Computed values

With r2SCAN+rVV10, we obtain for Zn3Sn3P4 (I-4m2) an energy of formation of -0.16 eV/atom.

Calculations on Y5B (Cmcm) with r2SCAN yield an energy of formation of -0.08 eV/atom.

Calculations on Pd8Si (P4/mmm) with r2SCAN (remark: the magnetic order is undecided) yield a net moment of 0.08 μB/atom.

With r2SCAN, we obtain for a GdCuCr4S8(210) slab (F-43m) (remark: may be polar) a surface energy of 0.69 J/m2.

With r2SCAN, we obtain for MoRh2Cu (P4/mmm) a density of 11.12 g/cm³, a cohesive energy of 5.11 eV/atom and a states at Fermi level of 0.792 per eV per atom.

With r2SCAN, we obtain for Li7O2 (P21/m) a volume of 12.7 Å³/atom.

With r2SCAN+rVV10, we obtain for RuV2O7 (P21/c) a net moment of 0.00 μB/atom.

Calculations on WO2 (Pbcn) with r2SCAN+U yield a volume of 11.7 Å³/atom. Measurements on WO2 (P21/c) find a volume of 11.09 Å³/atom (diffraction).

Calculations on Pd2O(SO4) (C2/m) with r2SCAN+rVV10 yield a density of 5.44 g/cm³, an energy above competing phases of 18 meV/atom, a cohesive energy of 4.24 eV/atom and a states at Fermi level of 0.05 per eV per atom.

Calculations on Ni2CoTe2 (R-3m) with r2SCAN yield a bulk modulus of 78 GPa.

With r2SCAN, we obtain for a Sc2ZnAl3(110) slab (Fmmm) a surface energy of 1.40 J/m2.

With r2SCAN+rVV10, we obtain for BiB4N4 (R-3m) an energy of formation of -1.19 eV/atom.

With r2SCAN+rVV10, we obtain for Y2GeS (R-3m) a volume of 23.4 Å³/atom.

With r2SCAN, we obtain for Mn2FeCo (P4mm) a largest atomic moment of 3.46 μB, a magnetisation of 0.64 T and a size of the spin polarisation at Fermi level of 33 %.

With r2SCAN, we obtain for Er2LuC2 (P-3m1) an energy of formation of -0.44 eV/atom.

With r2SCAN, we obtain for Sc3Ti12MnC16 (Im-3m) a shear modulus of 159 GPa and a Young's modulus of 390 GPa.